First-principles data

When SrRu2O6 (space group P-31m) is calculated with DFT (r2SCAN) (remark: without LO-TO splitting), the top optical phonon is 650 cm⁻¹. Experiment gives SrRu2O6 (P-31m) a highest zone-centre phonon of 632.5 cm⁻¹ (layered hexagonal, Ru honeycomb, powder, 300 K, polarized Raman).
We ran r2SCAN+U on Fe11O12 (space group P-1) (remark: without LO-TO splitting) and found that its top optical phonon is 542 cm⁻¹.
We ran r2SCANh on BeZnSi2As4 (space group I-4) (remark: without LO-TO splitting) and found that its top optical phonon is 515 cm⁻¹.
When InSiSe3 (space group P-31m) is calculated with r2SCAN+rVV10 (remark: without LO-TO splitting), the top optical phonon is 544 cm⁻¹.
When AlGeO3 (space group P-31m) is calculated with r2SCANh (remark: without LO-TO splitting), the top optical phonon is 839 cm⁻¹.
We ran hybrid DFT (HSE06) on SrSn(AsO4)2 (space group C2/m) (remark: without LO-TO splitting) and found that its top optical phonon is 957 cm⁻¹.
We ran r2SCANh on YBiO3 (space group R3c) (remark: without LO-TO splitting) and found that its top optical phonon is 625 cm⁻¹.
When MgO (space group F-43m) is calculated with DFT (r2SCAN) (remark: without LO-TO splitting), the top optical phonon is 512 cm⁻¹. Measurements on MgO (rocksalt, Fm-3m) find a highest zone-centre phonon of 396.5 cm⁻¹ (single crystal, 295 K, infrared reflectance).
When KCd2Br5 (space group P2_1/m) is calculated with r2SCAN+rVV10 (remark: without LO-TO splitting), the top optical phonon is 223 cm⁻¹.
We ran hybrid DFT (HSE06) on AgHg2GaS4 (space group I-42m) (remark: without LO-TO splitting) and found that its top optical phonon is 336 cm⁻¹.
We ran r2SCAN+U+rVV10 on Sr2CoO3 (space group Immm) (remark: without LO-TO splitting) and found that its top optical phonon is 548 cm⁻¹.
We ran r2SCANh on Bi4Ta2O11 (space group P-1) (remark: without LO-TO splitting) and found that its top optical phonon is 916 cm⁻¹.
We ran r2SCAN0 on Ca(IO3)2·H2O (space group P21/c) (remark: without LO-TO splitting) and found that its top optical phonon is 3755 cm⁻¹.
When La3MoO6 (space group R-3) is calculated with r2SCAN+U (remark: without LO-TO splitting), the top optical phonon is 565 cm⁻¹.
When CaIn2P2 (space group P63/mmc) is calculated with hybrid DFT (HSE06) (remark: without LO-TO splitting), the top optical phonon is 306 cm⁻¹.
When orthorhombic chromium vanadate is calculated with DFT (r2SCAN) (remark: without LO-TO splitting), the top optical phonon is 938 cm⁻¹. In experiments on CrVO4 (Cmcm), the highest zone-centre phonon is 930 cm⁻¹ (powder, Raman spectroscopy).
We ran DFT (r2SCAN) on YAG (YAG) (remark: without LO-TO splitting) and found that its top optical phonon is 867 cm⁻¹. Experiment gives it a highest zone-centre phonon of 857 cm⁻¹ (garnet, powder, 300 K, Raman spectroscopy).
When calcium gallate (CaGa2O4) (space group Pna2_1) is calculated with r2SCANh (remark: without LO-TO splitting), the top optical phonon is 779 cm⁻¹.
When FeTi2O5 (space group Cmcm) is calculated with r2SCAN+U (remark: without LO-TO splitting), the top optical phonon is 764 cm⁻¹.
When triclinic copper tungstate (space group P-1) is calculated with r2SCAN+U (remark: without LO-TO splitting), the top optical phonon is 906 cm⁻¹. In experiments on it, the highest zone-centre phonon is 905.9 cm⁻¹ (single crystal, Raman scattering).
When Li7SbO6 (space group R3) is calculated with r2SCANh (remark: without LO-TO splitting), the top optical phonon is 715 cm⁻¹.
We ran hybrid DFT (HSE06) on zinc germanate (Zn2GeO4) (space group Pnma) (remark: without LO-TO splitting) and found that its top optical phonon is 839 cm⁻¹. Experimentally, Zn2GeO4 (R-3) has a highest zone-centre phonon of 802 cm⁻¹ (micro-Raman).
When MnWO4 (space group P2/c) is calculated with r2SCAN+U+rVV10 (remark: without LO-TO splitting), the top optical phonon is 873 cm⁻¹. Measurements on it find a highest zone-centre phonon of 885 cm⁻¹ (wolframite, 298 K, highest Raman-active mode, Ag; infrared modes not listed, Raman spectroscopy).
We ran hybrid DFT (HSE06) on zinc arsenate (Zn3(AsO4)2) (space group P2_1/c) (remark: without LO-TO splitting) and found that its top optical phonon is 924 cm⁻¹.